1. TiZrSrBaO6 in F-43m, +3% uniaxial strain along [001]: r2SCAN meta-GGA (remark: doubtful) reciprocal of the direction-averaged inverse hole effective mass 1.279 m₀
2. In2AsPS6 in Pmmn: DFT (PBEsol) reciprocal of the direction-averaged inverse hole effective mass 0.688 m₀, ω_max(Γ) of the simulation cell 610.6 1/cm, total-energy difference E − E(ordered Imm2) -0.403 meV/atom
3. Cd2BeSe2Te in P3m1, on the lattice of BeZn2Se2Te: PBEsol+SOC reciprocal of the direction-averaged inverse hole effective mass 0.227 m₀
4. MoNb2O8 in Cmm2, +1% biaxial strain in the (001) plane: MGGAC reciprocal of the direction-averaged inverse hole effective mass 2.300 m₀
5. Zn6SSe2Te3 in Pm, -1.5% biaxial strain in the (001) plane: DFT (PBEsol) reciprocal of the direction-averaged inverse hole effective mass 0.211 m₀, strain energy 4.518 meV/atom, direction-averaged in-plane stress σ_ip (positive for tension) -1.874 GPa
6. C6H4F8N2O6 in P-1: rVV10 (remark: doubtful) reciprocal of the direction-averaged inverse hole effective mass 8.553 m₀
7. magnesium metatitanate in P4mm: r2SCAN+D3(BJ) (remark: doubtful) reciprocal of the direction-averaged inverse hole effective mass 1.379 m₀
8. La2Se2HF in P-6m2: rSCAN reciprocal of the direction-averaged inverse hole effective mass 1.001 m₀
9. Cd3MgSSe3 in P3m1, -1.5% biaxial strain in the (0001) plane: r2SCAN+rVV10 reciprocal of the direction-averaged inverse hole effective mass 0.367 m₀, strain energy 3.567 meV/atom, direction-averaged in-plane stress σ_ip (positive for tension) -1.327 GPa
10. 3R-MoS2 in R3m, +4.5% shear strain between [11-20] and [0001]: TASK reciprocal of the direction-averaged inverse hole effective mass 0.733 m₀ [measured: unstrained MoS2 (2H, P63/mmc): hole mass = 0.8 m_e (in the basal plane, 20 K, ARPES)]
11. C18H16N2O4 in P-1: r2SCAN meta-GGA (remark: doubtful) reciprocal of the direction-averaged inverse hole effective mass 4.593 m₀
12. AlSr2BaO4F in I4/mcm, -1.6% biaxial strain in the (110) plane: r2SCAN meta-GGA reciprocal of the direction-averaged inverse hole effective mass 1.833 m₀, strain energy 5.105 meV/atom, direction-averaged in-plane stress σ_ip (positive for tension) -3.536 GPa
13. CuBiBaSe3 in Cmcm, on the lattice of BaBiCuTe3: DFT (PBEsol) (remark: doubtful) reciprocal of the direction-averaged inverse hole effective mass 1.861 m₀
14. Sc2In3N5 in C2/m, +3% uniaxial strain along [001]: AK13 reciprocal of the direction-averaged inverse hole effective mass 0.539 m₀
15. CsSbF4 in C2: HSE06 hybrid DFT (remark: doubtful) reciprocal of the direction-averaged inverse hole effective mass 3.829 m₀
16. SrH2F4 in Fddd, on the lattice of CaH2F4: DFT (PBEsol) (remark: doubtful) reciprocal of the direction-averaged inverse hole effective mass 5.205 m₀
17. In2ScYN4 in R3m, +3% biaxial strain in the (0001) plane: r2SCAN meta-GGA reciprocal of the direction-averaged inverse hole effective mass 0.675 m₀, strain energy 27.43 meV/atom, direction-averaged in-plane stress σ_ip (positive for tension) 11.14 GPa
18. MgLiSeH in R-3m: PBEsol+D3(BJ) reciprocal of the direction-averaged inverse hole effective mass 0.607 m₀
19. Li2TeI6 in R-3: DFT-LDA reciprocal of the direction-averaged inverse hole effective mass 1.052 m₀
20. NaLi2Ba3SbBi2 in Cm: r2SCAN meta-GGA reciprocal of the direction-averaged inverse hole effective mass 0.222 m₀
21. Ge3Si13 in R3m: DFT (PBEsol) reciprocal of the direction-averaged inverse hole effective mass 0.191 m₀
22. CaPb2Te3 in Immm, +1% uniaxial strain along [010], other dimensions held: BLYP reciprocal of the direction-averaged inverse hole effective mass 0.179 m₀
23. scandium orthoaluminate in P21/m: DFT (PBEsol) (remark: doubtful) reciprocal of the direction-averaged inverse hole effective mass 2.295 m₀
24. Li8SnGeO8 in Amm2: DFT (PBEsol) reciprocal of the direction-averaged inverse hole effective mass 1.498 m₀
25. Mg2Zn3S5 in Imm2, -1% uniaxial strain along [010]: DFT (PBEsol) reciprocal of the direction-averaged inverse hole effective mass 0.474 m₀, strain energy 0.514 meV/atom, axial stress under uniaxial loading (tensile positive) -0.721 GPa
26. C6H8Al2O4 in P-1, -1% uniaxial strain along [001]: HSE06+D3(BJ) (remark: doubtful) reciprocal of the direction-averaged inverse hole effective mass 1.150 m₀
27. α-arsenic(III) telluride in C2/m, +1.5% shear strain between [001] and [010]: rev-vdW-DF2 reciprocal of the direction-averaged inverse hole effective mass 0.128 m₀, strain energy 0.800 meV/atom, τ_shear 0.594 GPa [measured: unstrained As2Te3 (C2/m): hole mass = 0.5 m_e]
28. InCs2Sb in P21/m, -1% uniaxial strain along [010]: AM05 reciprocal of the direction-averaged inverse hole effective mass 0.930 m₀, strain energy 0.391 meV/atom, axial stress under uniaxial loading (tensile positive) -0.265 GPa
29. C16H4Cl4N4 in P-1, at 1 GPa: r2SCAN+D3(BJ) (remark: doubtful) reciprocal of the direction-averaged inverse hole effective mass 1.403 m₀
30. Na2PbSiSe4 in I-42m: LAK reciprocal of the direction-averaged inverse hole effective mass 0.447 m₀, median energy of optical transitions 4.885 eV
31. Mg3Hg2Te5 in R3m: r2SCAN meta-GGA reciprocal of the direction-averaged inverse hole effective mass 0.194 m₀
32. C2H8N6NiS2 in P21/c, at 2 GPa: rVV10 (remark: doubtful) reciprocal of the direction-averaged inverse hole effective mass 4.556 m₀